PBEsol gives Cs4Pb2Cl4IBr3 (Amm2) a reciprocal of the direction-averaged inverse hole effective mass of 0.372 m_e and an enthalpy of mixing ΔH$_{mix}$ from the I4/mmm end members Cs$_2$PbCl$_2$Br$_2$ and Cs$_2$PbCl$_2$I$_2$ of 1.740 meV atom⁻¹. OFR2 predicts that a neutral He interstitial in Ta4NiAl (P4/mcc) (24-atom cell, from the pure elements) (remark: doubtful: it includes the strain energy of another functional's geometry) has a defect formation energy of 3.47 eV. PET-OMAD-S (machine-learned potential) gives the Mg$_{Au}$ defect in trigonal AuCuPd$_6$Sn$_4$ (P-3m1, no. 164) (1 out of 4) a ΔE$_{sub}$ of -1.01 eV. PET-MAD-S 1.6 (machine-learned potential) predicts that monoclinic Al$_8$W$_3$ (C2/m, no. 12) has a formation energy from the elements of -0.20 eV/atom. PBEsol gives MgZn2SSe2 (P3m1) a mean atomic volume of 22.4 Å^3/atom. PBEsol gives an isolated sheet of MoS$_6$WZr an IP of 6.14 eV. In experiments on CaMoO4 (I41/a), the band gap is 4.76 eV (single crystal, optical absorption edge). TASK predicts that scheelite-type calcium molybdenum oxide (I4$_1$/a, no. 88) has a calculated energy band gap of 4.13 eV. BEEF-vdW predicts that Ga4SiO8 (C2/m) (remark: doubtful: it includes the strain energy of another functional's geometry) has a formation energy from the elements of -2.00 eV/atom.